* Ga3AlO6 in Cm, ε_[010] = +1%, uniaxial: DFT-PBEsol unit-cell edge length a 12.09 Å, b 3.036 Å, unit-cell edge length c 5.776 Å, mass density 5.364 g/cm3, average nearest-neighbor distance ⟨d_NN⟩ 1.857 Å, smallest first-neighbour distance of gallium 1.834 Å
* YAl2InN4 in I-4m2: PET-MAD-S 1.6 (machine-learned potential) formation energy -1.0 eV atom⁻¹
* SrFe2HfO6 in R3, +1% isotropic strain within the (0001) plane: mBJ largest local spin magnetic moment μ_spin 4.033 μ_B
* AgTlS2 in I-4m2: DFT (r2SCAN) atomic volume 22 Å3/atom
* Sn2ZrTiO6 in P4mm: MACE-MPA-0 (machine-learned potential) (remark: doubtful: it relaxed to a cell whose proportions differ from the given one's by over 8%; without LO-TO splitting) highest optical phonon frequency at Γ 808 1/cm
* TiSnS4 in P-3m1: optB88-vdW atomic volume 22 Å3/atom
* MgHgZnO3 in P3m1: SevenNet-l3i5 (machine-learned potential) formation energy -1.3 eV atom⁻¹
* Na2SiO3 in Cmc2_1, +1.2% isotropic strain within the (010) plane: DFT-PBEsol (remark: doubtful) direction-averaged hole mass m_h (harmonic mean) 3.218 m_0
* Rb6GaAlO6 in Cm: HSE06@PBE calculated E_g (direct) 3.984 eV
* LaY4N5 in R-3m, -1% isotropic strain within the (0001) plane: DFT (r2SCAN) energy difference ΔE with respect to the unstrained lattice 3.383 meV atom⁻¹, mean in-plane stress σ_∥ (positive = tensile) -3.567 GPa
* TiS in P63mc: DFT (r2SCAN) mean Fermi velocity ⟨v_F⟩ 1.849 10⁵ m/s
* L10 PtZn in P4/mmm, -1.2% isotropic strain within the (001) plane: DFT-PBE lowest zone-center optical phonon frequency (negative if imaginary) 143.8 1/cm
* ZrO2 in Pca2_1: HSEsol calculated band gap 5.4 eV [lab value: ZrO2 (phase not stated): band gap 5.7 eV (approximate)]
* B4 MgO, ε_[0001] = +1.6%, uniaxial: DFT-PBE atomic volume 13 Å3/atom [lab value: unstrained MgO (Fm-3m): volume 9.34 Å³/atom (300 K, diffraction)]
* rhombohedral CdTiO3, under biaxial strain of +2% in the (0001) plane, other dimensions fixed: hybrid DFT (HSE06) calculated band gap 4.6 eV [lab value: CdTiO3 (R-3): band gap 4.0 eV (film, 151.04 nm, UV-Vis transmission)]
* ZrGeN2 in P4/mmm: MACE-MPA-0 (machine-learned potential) arithmetic mean of the Voigt and Reuss shear moduli 48.85 GPa, Hill-averaged Young's modulus 132.3 GPa, c11 302.8 GPa, c12 95.81 GPa, c13 86.12 GPa, c33 232.5 GPa